Relaxed structures from a DFT study of Sb on Mg's site in MgO (Fm-3m)

They can include metastable forms, forms that only their symmetry keeps from distorting, and reference structures, such as a clean host or a free molecule. Many lattices were held, and may come from another functional.

A supercell with the defect (31 Mg, 32 O and 1 Sb atoms, charge -1), relaxed in r2SCAN:
64
Lattice="0 8.3859 0 -8.3859 0 0 0 0 8.3859" pbc="T T T"
O -2.314 0.035 0.036
Mg -6.241 2.139 0.036
O -8.344 6.066 0.037
Mg -2.06 6.319 0.008
Sb -8.151 0.229 0.229
Mg -6.241 0.035 2.14
Mg -8.345 2.139 2.14
Mg -4.176 2.11 2.111
O -2.092 2.093 2.093
O -8.383 4.158 2.115
Mg -6.27 4.204 2.111
O -4.184 4.196 2.102
Mg -2.108 4.186 2.084
O -2.132 6.248 2.097
Mg -0.022 6.203 2.11
O -6.288 6.288 2.093
Mg -4.194 6.273 2.084
O -4.222 8.383 2.115
Mg -2.178 8.358 2.109
O -6.198 2.182 2.183
O -0.205 8.176 2.319
O -8.383 2.114 4.159
Mg -6.27 2.111 4.204
O -4.184 2.102 4.197
Mg -2.108 2.083 4.187
O -6.279 4.196 4.197
Mg -4.186 4.195 4.195
O -2.104 4.188 4.189
Mg -0.005 4.2 4.201
O 0 6.235 4.206
Mg -6.297 6.273 4.187
O -4.192 6.276 4.189
Mg -2.09 6.29 4.196
O -6.266 8.383 4.159
Mg -4.18 8.375 4.2
O -2.145 8.38 4.205
Mg -0.027 8.353 4.183
O -8.344 0.036 6.066
O -2.132 2.096 6.249
Mg -0.022 2.109 6.204
O 0 4.205 6.236
O -6.285 6.248 6.248
Mg -6.272 8.358 6.203
O -4.175 8.38 6.235
Mg -2.06 0.007 6.32
O -6.288 2.092 6.289
Mg -4.194 2.083 6.273
Mg -6.297 4.186 6.273
O -4.192 4.188 6.277
Mg -2.09 4.195 6.291
Mg -8.374 6.32 6.321
Mg -4.185 6.29 6.291
O -2.081 6.299 6.3
O -0.205 2.318 8.177
O -6.061 8.175 8.176
O -4.222 2.114 8.384
Mg -2.178 2.109 8.358
O -6.266 4.158 8.384
Mg -4.18 4.2 8.376
O -2.145 4.205 8.381
Mg -0.027 4.182 8.354
Mg -6.272 6.203 8.358
O -4.175 6.235 8.381
Mg -4.198 8.353 8.354

A supercell with the defect (107 Mg, 108 O and 1 Sb atoms, charge -1), relaxed in r2SCAN:
216
Lattice="0 12.5789 0 -12.5789 0 0 0 0 12.5789" pbc="T T T"
O -2.353 0.046 0.046
Mg -10.429 2.147 0.037
O -8.371 2.104 0.003
O -10.473 4.206 0.003
O -2.116 8.357 0
O -12.531 10.224 0.046
O -4.22 10.461 0
Mg -2.051 10.526 0.017
Sb -12.344 0.234 0.231
Mg -10.43 0.036 2.147
O -8.371 0.002 2.104
Mg -12.541 2.147 2.148
Mg -8.358 2.115 2.116
O -6.294 2.103 2.103
Mg -4.207 2.098 2.099
O -2.097 2.104 2.105
O -12.575 4.206 2.105
Mg -10.462 4.219 2.116
O -8.362 4.215 2.101
Mg -6.286 4.202 2.101
O -4.204 4.197 2.104
Mg -2.106 4.193 2.089
O -10.474 6.283 2.103
Mg -8.375 6.291 2.101
O -6.287 6.29 2.101
Mg -4.199 6.289 2.098
O -2.105 6.283 2.103
Mg -0.004 6.281 2.114
O 0 8.331 2.134
Mg -10.479 8.37 2.098
O -8.38 8.373 2.103
Mg -6.288 8.379 2.098
O -4.206 8.371 2.103
Mg -2.109 8.372 2.092
O -2.139 10.438 2.104
Mg -0.018 10.397 2.117
O -10.473 10.48 2.105
Mg -8.384 10.471 2.089
O -6.295 10.472 2.102
Mg -4.205 10.468 2.092
Mg -6.296 12.574 2.114
O -4.246 12.577 2.134
Mg -2.18 12.558 2.118
O -10.388 2.189 2.19
O -0.192 12.385 2.36
O -10.473 0.002 4.207
O -12.575 2.105 4.207
Mg -10.462 2.116 4.22
O -8.362 2.101 4.216
Mg -6.286 2.101 4.202
O -4.204 2.103 4.197
Mg -2.106 2.089 4.193
O -10.476 4.216 4.216
Mg -8.378 4.199 4.199
O -6.288 4.198 4.198
Mg -4.195 4.194 4.194
O -2.101 4.194 4.194
Mg -0.002 4.204 4.205
Mg -10.477 6.291 4.202
O -8.379 6.29 4.198
Mg -6.287 6.29 4.196
O -4.198 6.287 4.197
Mg -2.104 6.287 4.196
O -0.002 6.281 4.205
O -10.474 8.373 4.197
Mg -8.383 8.382 4.194
O -6.29 8.38 4.197
Mg -4.195 8.383 4.195
O -2.108 8.372 4.201
Mg -0.005 8.363 4.21
O -0.001 10.424 4.241
Mg -10.488 10.471 4.193
O -8.383 10.476 4.194
Mg -6.29 10.473 4.195
O -4.206 10.47 4.201
Mg -2.103 10.474 4.195
Mg -8.373 12.576 4.204
O -6.297 12.575 4.205
Mg -4.214 12.572 4.21
O -2.152 12.576 4.241
Mg -0.026 12.551 4.268
O -10.474 2.103 6.284
Mg -8.375 2.1 6.291
O -6.287 2.101 6.29
Mg -4.199 2.098 6.289
O -2.105 2.102 6.283
Mg -0.003 2.114 6.281
Mg -10.477 4.202 6.291
O -8.379 4.198 6.29
Mg -6.287 4.196 6.29
O -4.198 4.197 6.287
Mg -2.104 4.195 6.287
O -0.002 4.205 6.281
O -10.476 6.29 6.29
Mg -8.381 6.29 6.29
O -6.288 6.289 6.29
Mg -4.194 6.291 6.291
O -2.104 6.289 6.289
Mg -0.003 6.291 6.291
Mg -10.479 8.378 6.289
O -8.38 8.38 6.287
Mg -6.287 8.383 6.291
O -4.196 8.381 6.292
Mg -2.101 8.384 6.294
O -0.001 8.366 6.294
O -10.475 10.472 6.282
Mg -8.382 10.473 6.287
O -6.288 10.474 6.289
Mg -4.193 10.476 6.294
O -2.105 10.473 6.293
Mg -0.004 10.452 6.293
Mg -10.463 12.574 6.281
O -8.372 12.575 6.281
Mg -6.286 12.574 6.291
O -4.212 12.576 6.294
Mg -2.125 12.573 6.293
O -0.001 12.576 6.282
O 0 2.134 8.331
O -10.443 12.577 8.331
Mg -0.001 12.576 8.302
O -2.116 0 8.357
Mg -10.479 2.098 8.371
O -8.38 2.103 8.373
Mg -6.289 2.098 8.379
O -4.207 2.103 8.37
Mg -2.11 2.092 8.371
O -10.474 4.197 8.373
Mg -8.383 4.194 8.383
O -6.291 4.197 8.38
Mg -4.195 4.195 8.383
O -2.108 4.201 8.371
Mg -0.006 4.21 8.363
Mg -10.479 6.289 8.379
O -8.38 6.286 8.38
Mg -6.287 6.29 8.383
O -4.196 6.292 8.381
Mg -2.101 6.294 8.384
O -0.001 6.294 8.365
O -10.474 8.37 8.37
Mg -8.382 8.382 8.382
O -6.285 8.381 8.381
Mg -4.188 8.39 8.39
O -2.101 8.388 8.388
Mg -0.001 8.388 8.388
O -12.577 10.461 8.357
Mg -10.485 10.467 8.371
O -8.376 10.469 8.371
Mg -6.283 10.476 8.384
O -4.19 10.477 8.387
Mg -2.086 10.492 8.395
Mg -8.368 12.572 8.363
O -6.283 12.576 8.366
Mg -4.189 12.576 8.388
O -12.531 0.046 10.227
O -2.141 2.103 10.436
Mg -0.02 2.118 10.397
O -0.001 4.241 10.424
O -10.474 10.436 10.437
Mg -10.459 12.557 10.397
O -8.336 12.576 10.424
O -4.22 0 10.461
Mg -2.052 0.017 10.526
O -10.473 2.104 10.481
Mg -8.385 2.088 10.471
O -6.295 2.102 10.472
Mg -4.206 2.092 10.467
Mg -10.489 4.192 10.471
O -8.384 4.194 10.477
Mg -6.29 4.195 10.473
O -4.206 4.201 10.47
Mg -2.104 4.194 10.474
O -10.475 6.282 10.472
Mg -8.382 6.287 10.473
O -6.288 6.289 10.474
Mg -4.193 6.294 10.476
O -2.105 6.292 10.472
Mg -0.004 6.292 10.452
O -12.577 8.357 10.461
Mg -10.485 8.371 10.467
O -8.376 8.371 10.469
Mg -6.283 8.384 10.476
O -4.19 8.387 10.477
Mg -2.086 8.395 10.492
Mg -12.56 10.525 10.526
Mg -8.383 10.473 10.474
O -6.285 10.472 10.472
Mg -4.182 10.492 10.492
O -2.078 10.499 10.499
Mg -6.285 12.573 10.452
O -0.199 2.361 12.381
O -10.216 12.379 12.383
Mg -6.297 2.114 12.574
O -4.247 2.134 12.577
Mg -2.182 2.118 12.558
Mg -8.373 4.204 12.576
O -6.297 4.205 12.575
Mg -4.215 4.21 12.572
O -2.154 4.242 12.576
Mg -0.027 4.267 12.551
Mg -10.463 6.28 12.574
O -8.372 6.28 12.575
Mg -6.286 6.291 12.575
O -4.212 6.294 12.576
Mg -2.126 6.293 12.573
O -0.002 6.281 12.576
O -10.443 8.33 12.577
Mg -0.002 8.301 12.576
Mg -8.367 8.362 12.572
O -6.283 8.365 12.576
Mg -4.189 8.388 12.576
Mg -10.46 10.395 12.558
O -8.336 10.423 12.576
Mg -6.284 10.451 12.573
Mg -8.309 12.55 12.551
O -6.296 12.575 12.576
Mg -4.276 12.576 12.576

A supercell with the defect (31 Mg, 32 O and 1 Sb atoms, charge -1), relaxed in HSE06 with r2SCAN's correction to the forces for the k-mesh:
64
Lattice="0 8.3936 0 -8.3936 0 0 0 0 8.3936" pbc="T T T"
O -2.312 0.033 0.034
Mg -6.241 2.146 0.037
O -8.355 6.075 0.034
Mg -2.062 6.326 0.007
Sb -8.149 0.237 0.237
Mg -6.241 0.037 2.147
Mg -8.351 2.146 2.147
Mg -4.179 2.113 2.114
O -2.093 2.095 2.095
O -8.39 4.163 2.116
Mg -6.275 4.208 2.114
O -4.188 4.2 2.104
Mg -2.11 4.19 2.086
Mg -0.023 6.21 2.109
O -6.294 6.296 2.095
Mg -4.198 6.278 2.085
O -2.135 6.252 2.098
O -4.224 8.391 2.116
Mg -2.178 8.365 2.109
O -6.203 2.185 2.186
O -0.203 8.186 2.314
O -8.39 2.116 4.164
Mg -6.275 2.113 4.209
O -4.188 2.104 4.201
Mg -2.11 2.085 4.19
O -6.284 4.2 4.201
Mg -4.19 4.198 4.199
O -2.107 4.192 4.193
Mg -0.006 4.204 4.205
O -0.001 6.24 4.208
Mg -6.303 6.278 4.19
O -4.196 6.282 4.192
Mg -2.093 6.295 4.199
O -6.272 8.391 4.164
Mg -4.183 8.383 4.205
O -2.148 8.387 4.208
Mg -0.029 8.359 4.186
O -8.355 0.033 6.075
Mg -0.023 2.109 6.211
O -0.001 4.207 6.24
Mg -6.28 8.365 6.21
O -4.181 8.387 6.24
Mg -2.062 0.006 6.327
O -6.294 2.095 6.296
Mg -4.198 2.085 6.279
O -2.136 2.097 6.253
Mg -6.303 4.19 6.279
O -4.197 4.192 6.282
Mg -2.093 4.198 6.296
Mg -8.382 6.326 6.327
O -6.291 6.252 6.253
Mg -4.19 6.295 6.296
O -2.084 6.304 6.305
O -0.204 2.314 8.186
O -6.073 8.184 8.185
O -4.224 2.115 8.392
Mg -2.178 2.108 8.365
O -6.272 4.163 8.392
Mg -4.183 4.204 8.384
O -2.148 4.207 8.388
Mg -0.029 4.186 8.36
Mg -6.28 6.209 8.365
O -4.181 6.239 8.388
Mg -4.201 8.358 8.359

A supercell with the defect (31 Mg, 32 O and 1 Sb atoms, charge -1), relaxed in PBEsol with r2SCAN's correction to the forces for the k-mesh:
64
Lattice="0 8.4158 0 -8.4158 0 0 0 0 8.4158" pbc="T T T"
O -2.323 0.046 0.037
Mg -6.272 2.137 0.033
O -8.364 6.086 0.038
Mg -2.063 6.346 0.007
Sb -8.199 0.209 0.175
Mg -6.276 0.026 2.138
Mg -8.385 2.133 2.138
Mg -4.199 2.112 2.119
O -2.106 2.101 2.105
Mg -6.298 4.211 2.119
O -4.201 4.209 2.111
Mg -2.113 4.204 2.092
O 0.001 4.174 2.124
Mg -0.014 6.242 2.116
O -6.309 6.306 2.105
Mg -4.206 6.297 2.092
O -2.125 6.284 2.107
O -4.235 8.411 2.123
Mg -2.169 8.396 2.116
O -6.238 2.173 2.186
O -0.159 8.253 2.321
Mg -6.297 2.113 4.218
O -4.202 2.108 4.21
Mg -2.116 2.095 4.201
O 0 2.123 4.178
O -6.303 4.208 4.21
Mg -4.202 4.209 4.209
O -2.111 4.208 4.204
Mg -0.005 4.216 4.211
Mg -6.315 6.294 4.201
O -4.203 6.299 4.204
Mg -2.096 6.315 4.213
O 0.001 6.269 4.221
O -6.287 8.41 4.178
Mg -4.194 8.406 4.211
O -2.141 8.411 4.221
Mg -0.019 8.392 4.209
O -8.36 0.05 6.113
Mg -0.025 2.131 6.23
Mg -6.279 8.385 6.229
Mg -2.075 0.01 6.344
O -6.31 2.1 6.31
Mg -4.212 2.092 6.294
O -2.146 2.105 6.266
Mg -6.318 4.198 6.294
O -4.207 4.203 6.299
Mg -2.099 4.211 6.316
O -0.001 4.222 6.258
Mg -8.4 6.335 6.344
O -6.305 6.264 6.266
Mg -4.199 6.311 6.316
O -2.085 6.326 6.322
O -4.188 8.41 6.257
O -0.242 2.327 8.213
O -6.082 8.167 8.21
O -4.244 2.119 8.414
Mg -2.2 2.121 8.392
O -6.291 4.165 8.414
Mg -4.197 4.212 8.409
O -2.158 4.228 8.414
Mg -0.03 4.194 8.391
Mg -6.289 6.21 8.392
O -4.182 6.252 8.414
Mg -4.215 8.38 8.391
